According to r2SCAN meta-GGA, orthorhombic MnCo3 (110) in Pmmm (d_slab = 6.1 Å) has a work function Φ of 4.7 eV. According to optB88-vdW, a neutral interstitial O atom (O_i) in hexagonal TiMoTe4 in P-6m2 (24-atom simulation cell) has a DOS near EF (about ±0.4 eV) of 0.495 states/eV per atom. According to DFT (PBEsol), Cd substituting for Zn in ZnN2H4Se in P21 (1 in 4) has a calculated maximum gap around the Fermi energy of 2.217 eV and a calculated energy gap between occupied and unoccupied states of 2.217 eV. At the DFT (PBE) level, chalcopyrite copper indium selenide (110) in I-42d (d_slab = 8.2 Å) shows an E_vac − E_VBM of 4.8 eV. Experiment gives CuInSe2 (I-42d) an ionisation energy of 5.65 eV (single crystal, (011) face, photoelectron spectroscopy). At the r²SCAN+rVV10 level, a neutral Cu vacancy (V_Cu) in cubic Cu3N (cuprous nitride) in Pm-3m (32-atom host supercell, N-rich regime) (remark: doubtful: it includes the strain energy of another functional's geometry) shows a formation energy E_f of 0.9 eV. At the DFT (PBE) level, orthorhombic WZr2MoSe8 in Pmm2 (remark: doubtful: it includes the strain energy of another functional's geometry) shows an enthalpy of mixing ΔH_mix from the Pmm2 end members WMo3Se8 and WZr3Se8 of 48.47 meV/atom. At the DFT (PBE) level, the (001) surface of NiAl in P213 (6.9 Å film) shows a DOS near EF (about ±0.2 eV) of 0.500 states/eV per atom. According to DFT (PBE), the neutral F self-interstitial (F_i) in trigonal K2TiF6 (potassium hexafluorotitanate(IV)) in P-3 (27-atom cell, μi = μi(pure element)) has a formation energy E_f of 0.9 eV.